Calculated properties

Compound & Space group & Case & Functional & Calculated minimum vertical band gap [eV] & expt. \\
\hline
LiNbO3-type zinc metastannate & R3c, rhombohedral & - & RPBE+U & 1.784 & band gap 3.4 eV \\
ordered TlCl0.5I0.5 & Amm2, orthorhombic & (001) in-plane biaxial strain of -2.4% & HSE06@PBE & 2.199 & - \\
SrCl2 & Pnnm & on the lattice of CaCl2 & PBEsol & 5.471 & unstrained SrCl2 (Fm-3m): band gap 7.5 eV (Cl K and L2) \\
ordered Sn0.75Si0.25O2 & Cmmm, orthorhombic & (100) in-plane biaxial strain of +1% & BLYP & 0.982 & - \\
AlCl3 & C2/m & +2% biaxial strain in the (001) plane & GW (G0W0 from PBE) & 7.814 & - \\
LaScTa2O8 & Cm & -0.75% uniaxial strain along [001] & PBE & 3.841 & - \\
Mg2SnGeO4 & Cm & -3% uniaxial strain along [100] & PBE0@PBE & 3.913 & - \\
beta-BiI & C2/m & +4.5% biaxial strain in the (001) plane, other dimensions held & HSE06 & 0.929 & BiI (C2/m): band gap 0.14 eV (ARPES on cleaved) \\
ordered Cu2Cd0.5Mg0.5SnS4 & P-42m, tetragonal & - & SCAN & 0.410 & - \\
wurtzite gallium(III) nitride & P6_3mc, hexagonal & - & GW (G0W0 from PBE) & 2.620 & band gap 3.4 eV (2H) \\
orthorhombic molybdenum(VI) oxide & - & - & rev-vdW-DF2 & 2.635 & MoO3 (orthorhombic alpha-MoO3, Pnma): smallest direct gap 3.2 eV (nanostructure, diffuse reflectance spectroscopy) \\
cubic SrHfO3 & Pm-3m & - & GW (G0W0 from LDA) & 6.164 & SrHfO3 (Pnma): band gap 6.1 eV (film, spectroscopic ellipsometry) \\